Simulation summary

According to r²SCAN+U, CrV3O8 [P-1] has a magnetic moment of 0.42 Bohr magnetons per atom.

At the DFT (r2SCAN) level, rhombohedral V12Ni3Ga4N4S [R3, #146] shows a magnetic moment of 0.00 Bohr magnetons per atom.

According to r²SCAN+U+rVV10, orthorhombic BiTiO3 [Ima2, #46] has a magnetic moment of 0.00 Bohr magnetons per atom.

At the DFT (r2SCAN) level, tetragonal Sr2N2S [I41/amd, #141] shows a magnetic moment of 0.00 Bohr magnetons per atom.

According to DFT (r2SCAN), Mo2PdCu [P21] has a magnetic moment of 0.00 Bohr magnetons per atom.

According to DFT (r2SCAN), rhombohedral Mg3Fe9O15N [R3m, #160] has a magnetic moment of 0.89 Bohr magnetons per atom.

According to r²SCAN+rVV10, monoclinic InVTe3 [C2/c, #15] (remark: the magnetic order is undecided) has a magnetic moment of 0.40 Bohr magnetons per atom.

At the DFT (r2SCAN) level, tetragonal Y2Cr3Sn5 [P4/mnc, #128] shows a magnetic moment of 0.00 Bohr magnetons per atom.

According to DFT (r2SCAN), hexagonal BaTcO3 [P63mc, #186] has a magnetic moment of 0.00 Bohr magnetons per atom.

According to DFT (r2SCAN), orthorhombic Ca2TaTe4 [Immm, #71] (remark: the magnetic order is undecided) has a magnetic moment of 0.14 Bohr magnetons per atom.

According to r²SCAN+rVV10, Zr2O3(CO3) [P21/c] has a magnetic moment of 0.00 Bohr magnetons per atom.

At the DFT (r2SCAN) level, monoclinic Sc2IrO5 [P2/m, #10] shows a magnetic moment of 0.00 Bohr magnetons per atom.

At the DFT (r2SCAN) level, orthorhombic Fe3SnSi [Pmm2, #25] (remark: the magnetic order is undecided) shows a magnetic moment of 1.52 Bohr magnetons per atom.

According to r²SCAN+rVV10, orthorhombic CuW2O6 [Immm, #71] has a magnetic moment of 0.00 Bohr magnetons per atom.

Experimentally, BiMnO3 (monoclinic distorted perovskite, C2/c) has a saturation moment per atom of 0.784 μB (magnetization). At the r²SCAN+U level, BiMnO3 [R3] shows a magnetic moment of 0.80 Bohr magnetons per atom.

At the DFT (r2SCAN) level, tetragonal MnFeAl [I4mm, #107] shows a magnetic moment of 1.93 Bohr magnetons per atom.

According to DFT (r2SCAN), monoclinic Ni4Si3B [Pm, #6] has a magnetic moment of 0.00 Bohr magnetons per atom.

According to DFT (r2SCAN), Y2Cr3Ge [C2] has a magnetic moment of 0.00 Bohr magnetons per atom.

According to DFT (r2SCAN), monoclinic ScZr3Cr8Al6C6 [Cm, #8] has a magnetic moment of 0.00 Bohr magnetons per atom.

According to r²SCAN+U, rhombohedral La3Cu3MnO7 [R3m, #160] has a magnetic moment of 0.00 Bohr magnetons per atom.

According to DFT (r2SCAN), orthorhombic Sr3ScAs3 [Cmcm, #63] has a magnetic moment of 0.00 Bohr magnetons per atom.

At the DFT (r2SCAN) level, hexagonal Sc3MoN5 [P63/mmc, #194] shows a magnetic moment of 0.00 Bohr magnetons per atom.

According to DFT (r2SCAN), cubic ThCo2 [P4332, #212] has a magnetic moment of 0.65 Bohr magnetons per atom.

According to DFT (r2SCAN), monoclinic BaSn2AsN [C2/c, #15] has a magnetic moment of 0.00 Bohr magnetons per atom.